First-principles data

At the r²SCAN level, BaReO4Cl (Pmn21) shows a calculated min. direct gap (incl. SOC) of 3.91 eV.
According to r²SCAN, Cs2BaHgF6 (Fm-3m) has a calculated min. direct gap (incl. SOC) of 4.27 eV.
At the r2SCAN+rVV10 level, K3TlCe2S6 (C2/m) shows a calculated min. direct gap (incl. SOC) of 0.39 eV.
According to r2SCAN+rVV10, Rb3Sr2PaSe6 (C2/m) has a calculated min. direct gap (incl. SOC) of 1.84 eV.
According to r²SCAN, copper magnesium tin sulfide (I-42m) has a calculated min. direct gap (incl. SOC) of 0.59 eV. In experiments on it, the band gap is 1.6 eV.
According to r²SCAN, Ba2TaMoN5 (Cmc21) has a calculated min. direct gap (incl. SOC) of 1.96 eV.
At the r²SCAN level, Pb4InSb3O13 (R3m) shows a calculated min. direct gap (incl. SOC) of 1.88 eV.
At the r²SCAN level, CuInHfS4 (Imma) shows a calculated min. direct gap (incl. SOC) of 0.54 eV.
According to r²SCAN, dibismuth tetroxide (Pmc21) has a calculated min. direct gap (incl. SOC) of 1.29 eV. As measured, BiO2 (C2/c) has an optical gap of 2.0 eV (at an unstated temperature).
According to r²SCAN, TlInMo2O8 (Pnma) has a calculated min. direct gap (incl. SOC) of 4.19 eV.
At the r2SCAN+rVV10 level, AsSe6IF6 (P2/c) shows a calculated min. direct gap (incl. SOC) of 1.77 eV.
According to r2SCAN+rVV10, CaCuScTe3 (Cmcm) has a calculated min. direct gap (incl. SOC) of 0.44 eV.